DFT results

[MACE-MPA-0 (machine-learned potential)] KScHf2O6 (potassium scandium hafnium oxide) (space group Pmm2): volume = 14 Å^3/atom
[GGA-PBE] ErAgOS (space group I-4m2): volume = 18 Å^3/atom
[CHGNet 0.3.0 (machine-learned potential)] ordered Ge0.4Si0.6 (space group Cm), (010)-plane biaxial strain: -3%: ΔE vs. the undeformed cell = 9.995 meV atom⁻¹, half-trace of the in-plane stress tensor (compression negative) = -2.390 GPa
[MEAM (force field)] NiCu3 intermetallic (space group R-3m), +1% equibiaxial strain in (0001), other strain components zero: ΔE vs. the undeformed cell = 2.551 meV atom⁻¹, half-trace of the in-plane stress tensor (compression negative) = 3.430 GPa
[vdW-DF-C09] HfAuGa (space group P-6m2), +1.5% biaxial strain in the (0001) plane: volume = 18 Å^3/atom
[PBEsol+D3(BJ)] ordered ZnS0.5Se0.5 (space group P-4m2): relative total energy (P3m1 phase taken as zero) = -4.61 meV atom⁻¹
[GGA-PBE] LuAu2In (space group Fm-3m): unit cell dimension a = 6.934 angstrom, density = 13.62 g/cc, average distance from each atom to its closest neighbor = 3.002 angstrom [experiment: a = 6.822 Å]
[LDA] niobia (space group Pmm2), (010)-plane biaxial strain: +0.5%: electron effective mass = 0.55 mₑ [experiment: unstrained Nb2O5 (phase not stated): electron mass 3 m_e (density-of-states)]
[GGA-PBEsol] Pb2GeTe3 (space group P3m1): ΔEf = -0.3 eV/atom
[r²SCAN] HfZr2TiO8 (space group Pm), +1% uniaxial strain along [001]: calculated Eg (direct) = 4.147 eV
[GGA-PBEsol] stannite copper cadmium germanium selenide: calculated energy gap = 0.0 eV [experiment: band gap 1.29 eV (α, stannite type)]
[PBE+D3] In2PAs (space group P3m1): volume = 27 Å^3/atom
[GGA-PBEsol] Cu3PSb (space group P-6m2): density = 6.184 g/cc, average distance from each atom to its closest neighbor = 2.268 angstrom, unit cell dimension a = 3.992 angstrom, unit-cell edge length c = 6.682 angstrom, average Sb-site bond length (6 nearest neighbors) = 2.595 angstrom
[GGA-PBEsol] MgPbO2 (magnesium lead oxide), freestanding sheet, both in-plane lattice constants changed by +1.5%: ΔE vs. the undeformed cell = 4.389 meV atom⁻¹, average in-plane stress (tensile positive) = 1.288 N/m
[GGA-PBE] Ga3AlN3P (space group P3m1): density = 4.751 g/cc, average distance from each atom to its closest neighbor = 2.019 angstrom, unit cell dimension a = 3.343 angstrom, unit-cell edge length c = 11.16 angstrom, average P-site bond length (4 nearest neighbors) = 2.275 angstrom
[GGA-PBEsol] MoCu intermetallic (space group R-3m): unit cell dimension a = 2.640 angstrom, unit-cell edge length c = 13.53 angstrom, density = 9.728 g/cc, average distance from each atom to its closest neighbor = 2.640 angstrom